DFT results

1. Sn3Se3S2Te (P1): rVV10 average volume per atom 27.0 Å^3/atom
2. WCoCu (Imm2): HISS theoretical band-gap energy 0.00 eV
3. CdZnSnSe4 (I-4): DFT-PBEsol average volume per atom 26.4 Å^3/atom
4. Zr3In (P63/mmc): DFT (r2SCAN) average volume per atom 22.5 Å^3/atom [experiment: Zr3In (Pm-3m): volume = 22.18 Å³/atom (diffraction)]
5. Sn3NO4F3 (R3): DFT (r2SCAN) (remark: without LO-TO splitting) maximum zone-center phonon frequency (no LO-TO splitting) 1355 cm⁻¹
6. Zn5Se4Te (I-4m2), +1% biaxial strain in the (100) plane: DFT (r2SCAN) energy relative to the unstrained structure 1.744 meV/atom, mean in-plane normal stress in the tension-positive convention 1.161 GPa
7. Ba3Sn2O7 (Cmmm), +2% biaxial strain in the (001) plane: DFT-PBEsol average volume per atom 16.1 Å^3/atom
8. Cu2GeTe3 (Imm2): DFT (r2SCAN) (remark: without LO-TO splitting) maximum zone-center phonon frequency (no LO-TO splitting) 220 cm⁻¹
9. CaRuPdIn (F-43m): DFT-PBEsol stiffness matrix element C44 61.13 GPa, Poisson's ratio ν_H in the Hill approximation 0.318, polycrystalline longitudinal elastic wave velocity v_l 4.585 km/s, aggregate shear-wave velocity V_S 2.369 km/s, Debye temperature from elastic constants 303.2 K
10. Ba2OTe (P4/nmm): DFT-PBEsol average volume per atom 31.2 Å^3/atom [experiment: volume = 31.49 Å³/atom (200 K, diffraction)]
11. Ag2HgGeS4 (I-42m), -3% biaxial strain in the (001) plane, other dimensions held: PET-OMAD-S (machine-learned potential) min. optical phonon freq. at Γ (imag. as negative) 17.07 cm⁻¹
12. ScIrGa2 (Cmcm): r²SCAN+SOC average volume per atom 16.7 Å^3/atom